First-principles data

Within DFT-r2SCAN, Mo4Co2CuNi (Pmm2) (1 + 1 superlattice) is found to have a cell volume per atom of 13 Å3/atom.
Within DFT-r2SCAN, AlAuSn (P4₂/mmc) (superlattice, 1/1 stacking) is found to have a cell volume per atom of 22 Å3/atom.
Within HSEsol, IrPtSi₂ (Pmc2₁) (superlattice, 1/1 stacking) is found to have a cell volume per atom of 14 Å3/atom.
CPt₃Sr (P4mm) was studied in DFT-PBEsol, where its cell volume per atom equals 16 Å3/atom.
Sr2Ag2Pd2ZnGe3 (P2) (2 + 2 superlattice) was studied in PET-OMAD-S (machine-learned potential), where its cell volume per atom equals 20 Å3/atom.
PdPtV₆ (Pm3̄) (superlattice, 1/1 stacking) was studied in GAM, where its cell volume per atom equals 14 Å3/atom.
Within DFT-r2SCAN, Ir₄VW (P2/c) (superlattice, 2/2 stacking) is found to have a cell volume per atom of 14 Å3/atom.
Within PET-OMAD-S (machine-learned potential), CrB-type VB (Cmcm) is found to have a cell volume per atom of 9 Å3/atom. Experiment gives it a volume of 9.43 Å³/atom (diffraction).
Pd₂Pt₂V (P4/m) (superlattice, 1/1 stacking) was studied in PET-OMat-S (machine-learned potential), where its cell volume per atom equals 15 Å3/atom.
AsGa₂In₂P₂Sb (P4̄) (superlattice, 2/2 stacking) was studied in GFN1-xTB (tight binding), where its cell volume per atom equals 26 Å3/atom.
Hf₂NZn (R3̄m) was studied in DFT-r2SCAN, where its cell volume per atom equals 15 Å3/atom.
BaCo₂Fe₂P₄Sr (C222) (superlattice, 2/2 stacking) was studied in SOGGA, where its cell volume per atom equals 16 Å3/atom.
ScTiAu2 (Pmm2) (1 + 1 superlattice) was studied in rMS-RPBEl (remark: doubtful), where its cell volume per atom equals 18 Å3/atom.
HfPtCo2Ni2 (Imm2) (3 + 3 superlattice) was studied in SevenNet-0 (machine-learned potential), where its cell volume per atom equals 13 Å3/atom.
Within DFT-PBEsol, AsGa₄PSb₂ (R3̄m) (superlattice, 2/2 stacking) is found to have a cell volume per atom of 20 Å3/atom.
CaGeMgN₄Si (I4̄) (superlattice, 1/1 stacking) was studied in optPBE-vdW, where its cell volume per atom equals 12 Å3/atom.
Within DFT-HSE06, Y2Ag2SiGe (P-3m1) (2 + 2 superlattice) is found to have a cell volume per atom of 21 Å3/atom.
RuC (P-6m2) was studied in AM05, where its cell volume per atom equals 10 Å3/atom.
Within DFT-PBEsol, CrIr (Pmma) is found to have a cell volume per atom of 13 Å3/atom.
Within rigid-ion Morse (force field), rutile GeO₂ is found to have a cell volume per atom of 9 Å3/atom. Experiment gives GeO2 (P42/mnm) a volume of 9.26 Å³/atom (diffraction).
BaBiCdH (P4/nmm) was studied in PBEsol+D3(BJ), where its cell volume per atom equals 23 Å3/atom.
Within MS-B86bl, MnNi₂Ta (I4/mmm) is found to have a cell volume per atom of 12 Å3/atom.
Cu₄Ge₂S₃Se₃ (Pmm2) (superlattice, 1/1 stacking) was studied in DFT-PBEsol, where its cell volume per atom equals 20 Å3/atom.
Within DFT-PBEsol, GeS₄Sc₆Si (Pmmn) (superlattice, 2/2 stacking) is found to have a cell volume per atom of 18 Å3/atom.